Computed values

zincblende VN
functional: PET-OMat-S (machine-learned potential)
remark: not the ground state
volume: 11 Å³/atom
expt.: VN (Fm-3m): volume = 8.77 Å³/atom (diffraction)

NiCuAl (I-4m2, tetragonal)
functional: MACE-MPA-0 (machine-learned potential)
volume: 14 Å³/atom

Sc7Cl10 (C2/m), -1.5% biaxial strain in the (001) plane
functional: DFT (PBEsol)
volume: 23 Å³/atom
expt.: unstrained Sc7Cl10 (C2/m): volume = 23.71 Å³/atom (diffraction)

Mg2STe (P3m1)
functional: DFT (PBEsol)
volume: 28 Å³/atom

Ga4ScAlN6 (Cm, monoclinic), ε_[001] = -2.4%, uniaxial
functional: DFT (PBE)
volume: 12 Å³/atom

ordered CdSe0.5Te0.5 (P-4m2, tetragonal)
functional: DFT-LDA
volume: 30 Å³/atom

rocksalt NaI
functional: DFT (PBEsol)
volume: 33 Å³/atom
expt.: volume = 33.90 Å³/atom (diffraction)

rocksalt ZrN (Fm-3m, cubic)
functional: LAK
volume: 12 Å³/atom
expt.: volume = 11.99 Å³/atom (diffraction)

AgInAsCl (P3m1, trigonal), (0001) plane strained biaxially by -2%
functional: r2SCAN meta-GGA
volume: 27 Å³/atom

AuAg3 (R-3m, rhombohedral)
functional: DFT (PBE)
volume: 18 Å³/atom

ZrTi3N4 (Cmmm), +1.6% biaxial strain in the (001) plane
functional: r2SCAN meta-GGA
volume: 10 Å³/atom

AlCu (Pmmn, orthorhombic)
functional: EAM (force field)
remark: doubtful: it relaxed to a cell whose proportions differ from the given one's by over 8%
volume: 15 Å³/atom
expt.: AlCu (C2/m): volume = 14.03 Å³/atom (diffraction)

CaLi2Si2 (I4/mmm), at 6 GPa
functional: DFT (PBE)
volume: 17 Å³/atom

Mg5ZnO6 (P2/m, monoclinic), ε_[001] = -2.4%, uniaxial
functional: rigid-ion Morse (force field)
volume: 9 Å³/atom

SnReS3Se (P3m1)
functional: rev-vdW-DF2
volume: 21 Å³/atom

Ti3SiO4 (Imm2, orthorhombic)
functional: DFT (PBE)
volume: 11 Å³/atom

Fe7Co (Im-3m, cubic)
functional: EAM (force field)
volume: 12 Å³/atom

WSeTe (P6_3mc, hexagonal)
functional: vdW-DF-cx
volume: 23 Å³/atom

Pb2BiNbO6 (Pmm2, orthorhombic)
functional: MACE-MPA-0 (machine-learned potential)
volume: 18 Å³/atom

Ge2SiC (Cm, monoclinic)
functional: DFT (PBEsol)
volume: 16 Å³/atom

8H-ZnS (P63mc)
functional: SevenNet-0 (machine-learned potential)
volume: 20 Å³/atom
expt.: volume = 19.71 Å³/atom (8-layer polytype, diffraction)

ordered W0.5Mo0.5S0.75Se1.25 (P3m1, trigonal), (0001) plane strained biaxially by -1%
functional: PBE+D3(BJ)
volume: 19 Å³/atom

ordered Zr0.5Ti0.5N (C2, monoclinic)
functional: PET-OMat-S (machine-learned potential)
volume: 11 Å³/atom

CdCoO2 (R3m)
functional: DFT (PBE)
remark: not the ground state
volume: 14 Å³/atom

HfSn3S8 (P-3m1, trigonal)
functional: PBE+D3(BJ)
volume: 22 Å³/atom

MoSTe (P-3m1, trigonal), (0001) plane strained biaxially by +1.6%
functional: PBE+D3(BJ)
volume: 21 Å³/atom

CaCH2O3Cl (C2/m)
functional: SevenNet-0 (machine-learned potential)
volume: 12 Å³/atom
expt.: volume = 11.88 Å³/atom (diffraction)

ZnAsS (Pnma)
functional: PET-OMat-S (machine-learned potential)
volume: 23 Å³/atom

B2NAs (P3m1, trigonal)
functional: GFN1-xTB (tight binding)
volume: 10 Å³/atom

Sr3SnTiO7 (I4mm, tetragonal)
functional: DFT (PBE)
volume: 14 Å³/atom

NbSSe (P-3m1, trigonal), ordered P-3m1 structure with 10% unlike-atom pairs
functional: GFN1-xTB (tight binding)
volume: 17 Å³/atom

TiSiO4 (P-3m1, trigonal)
functional: DFT (PBEsol)
volume: 20 Å³/atom